With SCAN+rVV10, we obtain for a neutral vacant Sc site (Va_Sc) in ScPt2Zn3 (P6/mmm) (calculated in a cell of 36 atoms) a DOS near E_F (about ±0.4 eV) of 0.441 states/eV per atom. With r²SCAN, we obtain for a neutral vacant Cu site (Va_Cu) (site 1 of 5) in YHfCu10 (Pmmm) (calculated in a cell of 24 atoms) a DOS near E_F (about ±0.4 eV) of 0.539 states/eV per atom. Calculations on Ti15VMo8Co8 (F-43m) with AM05 yield a DOS near E_F (about ±0.4 eV) of 0.915 states/eV per atom. Calculations on a neutral Ti vacancy (site 2 of 5) in Ti7WCu8 (Amm2) (32-atom cell) with GGA-PBEsol yield a DOS near E_F (about ±0.4 eV) of 0.785 states/eV per atom. Calculations on a neutral vacant Ag site (Va_Ag) (next to 7 Ag, 2 Au and 2 Sn) in Au3Ag7Sn (P3m1) (calculated in a cell of 33 atoms) with r²SCAN yield a DOS near E_F (about ±0.4 eV) of 0.279 states/eV per atom. With HSE03, we obtain for a neutral vacant Ga site (Va_Ga) (12-fold site) in ErCoGa5 (P4/mmm) (calculated in a cell of 28 atoms) a DOS near E_F (about ±0.4 eV) of 0.299 states/eV per atom, a spin polarisation near the Fermi level of -9.91 %, a net spin magnetization integrated over the cell of 12.72 Bohr magnetons and a maximum local spin moment of 3.029 Bohr magnetons. Calculations on Zr15C11NO3 (Cm) with MS-PBEl yield a DOS near E_F (about ±0.4 eV) of 0.291 states/eV per atom. Calculations on neutral W on the Nb site (W_Nb) in ordered NbW0.5Mo0.5Se4 (P-6m2) (calculated in a cell of 36 atoms) with HSE06+D3(BJ) yield a DOS near E_F (about ±0.4 eV) of 0.307 states/eV per atom. With GGA-PBEsol, we obtain for Mn6CN2 (P-31m) a DOS near E_F (about ±0.4 eV) of 0.901 states/eV per atom, a spin polarisation near the Fermi level of 15.40 % and a maximum local spin moment of 1.689 Bohr magnetons. Calculations on Si at the As position (Si_As) in UAsSb (P4/nmm) (substitution level 1/8) with LDA yield a DOS near E_F (about ±0.4 eV) of 2.042 states/eV per atom, a spin polarisation near the Fermi level of 3.68 %, a net spin magnetization integrated over the cell of 0.796 Bohr magnetons and a maximum local spin moment of 1.539 Bohr magnetons. With GGA-PBEsol, we obtain for a neutral vacant In site (Va_In) (site 2 of 2) in ordered In1.5Al0.5NP (Pmm2) (calculated in a cell of 32 atoms) a DOS near E_F (about ±0.4 eV) of 0.296 states/eV per atom. With r2SCAN+D3(BJ), we obtain for a neutral vacant Ta site (Va_Ta) in TaWS2Se2 (P3m1) (calculated in a cell of 24 atoms) a DOS near E_F (about ±0.4 eV) of 0.248 states/eV per atom. Calculations on CeSb (Fm-3m) with GGA-PBEsol yield a DOS near E_F (about ±0.4 eV) of 4.465 states/eV per atom, a spin polarisation near the Fermi level of 66.48 % and a maximum local spin moment of 0.717 Bohr magnetons. In experiments on it, the ordered moment is 2 μB (magnetically ordered phases, for Ce, quoted from earlier experiments). Calculations on a neutral C interstitial in Ag2Cu3Al2 (R3m) (28-atom cell) with GGA-PBEsol yield a DOS near E_F (about ±0.4 eV) of 0.312 states/eV per atom. With r²SCAN, we obtain for Sn substituting for Te in PtTe2 (P-3m1) (2.78% Sn) a DOS near E_F (about ±0.4 eV) of 0.338 states/eV per atom. With LDA, we obtain for Ca at the Pt position (Ca_Pt) (site 2 of 2) in D024 TiPt3 (substitution level 1/24) a DOS near E_F (about ±0.4 eV) of 0.589 states/eV per atom.